Computed values

DFT (r2SCAN) predicts that HgZnCdSSe2 (P1) has a GH of 19.12 GPa, an E_Hill of 51.68 GPa, an E_mix (ref. HgZn2SSe2 and HgCd2SSe2, both Cm) of 0.706 meV per atom, a Poisson's ratio from the Hill-averaged bulk and shear moduli of 0.352, a longitudinal wave velocity of the polycrystalline aggregate of 3.694 km s⁻¹ and an aggregate shear-wave velocity VS of 1.767 km s⁻¹.
hybrid DFT (HSE06) predicts that the (1 0 1) face of iron diindium tetraselenide (I-42m) (10.3 Å slab) has a net spin moment of 0.6 μB per atom.
hybrid DFT (HSE06) gives a Hf atom occupying a La lattice site (Hf_La) in double perovskite MgLa2GeO6 (1 out of 8) a computed max. energy gap near EF of 5.964 eV and a computed energy gap between occupied and unoccupied states of 0.000 eV.
hybrid DFT (HSE06) gives Li3TaO4 (P2/c) a computed max. energy gap near EF of 6.047 eV and a computed energy gap between occupied and unoccupied states of 6.047 eV. Experimentally, Li3TaO4 (alloy, Fm-3m) has a band gap of 4.65 eV.
DFT (r2SCAN) predicts that MgNi2In4 (R-3m) has a volume of 21 A^3/atom.
DFT (PBEsol) gives I substituting for Te in PbCd3Se3Te (Pmm2) (1 in 4) a computed max. energy gap near EF of 1.118 eV and a computed energy gap between occupied and unoccupied states of 0.000 eV.
DFT (LDA) gives the (0 0 1) face of Zr2MoSi6 (C222) (6.7 Å slab) a vacuum work function of 3.8 eV.
optPBE-vdW predicts that Ca2In8Sn (Cmmm) has a DOS within ~0.4 eV of EF of 0.508 states/eV per atom.
hybrid DFT (HSE06) predicts that BaSe2S (P-421m) has an E_form of -1.1 eV atom⁻¹.
r²SCAN+SOC predicts that Sr2PdAg (P21/m) has a DOS within ~0.2 eV of EF of 0.466 states/eV per atom.
rVV10 predicts that a two-dimensional crystal of silicon monophosphide (R-3m) (layer count 2) has a CBM depth below vacuum of 4.3 eV.
DFT (r2SCAN) predicts that a Cd atom occupying a Fe lattice site (Cd_Fe) in L12 FePd3 (1 out of 8) has a DOS within ~0.4 eV of EF of 0.692 states/eV per atom, a spin polarization near the Fermi level of -34.45 %, a total magnetization of the cell of 30.84 Bohr magnetons and a maximum local spin moment of 3.582 Bohr magnetons.